How well do first-principles methods describe CuGaCl4 (P-42c)?

### Volume
| source | value | notes |
|---|---|---|
| PBE | 27.34 Å³/atom | calculated |
| r2SCAN | 24.93 Å³/atom | calculated |
| r2SCAN+rVV10 | 23.57 Å³/atom | calculated |
| rev-vdW-DF2 | 24.23 Å³/atom | calculated |
| r2SCAN+U+rVV10 | 23.77 Å³/atom | calculated |
| HSE06+D3 | 23.86 Å³/atom | calculated |
| optB86b-vdW | 23.94 Å³/atom | calculated |
| r2SCAN+D4 | 23.98 Å³/atom | calculated |
| HSE06 | 27.09 Å³/atom | calculated |
| experiment | 24.90 Å³/atom | 288 K, diffraction |